DFT results

1. beta-calcium chromite: DFT-r2SCAN bulk modulus 195 GPa; vs measured: bulk modulus = 183 GPa (295 K, synchrotron X-ray diffraction to 16.2 GPa)